Benchmark for MnAs2O6 (P-31m)

### Lattice constant c
| source | value | notes |
|---|---|---|
| r2SCAN | 4.686 Å | calculated |
| PBE | 4.737 Å | calculated |
| PBEsol | 4.653 Å | calculated |
| lab | 4.692 Å | neutron powder diffraction |

### Lattice constant a
| source | value | notes |
|---|---|---|
| PBE | 4.885 Å | calculated |
| PBEsol | 4.857 Å | calculated |
| r2SCAN | 4.815 Å | calculated |
| lab | 4.796 Å | neutron powder diffraction |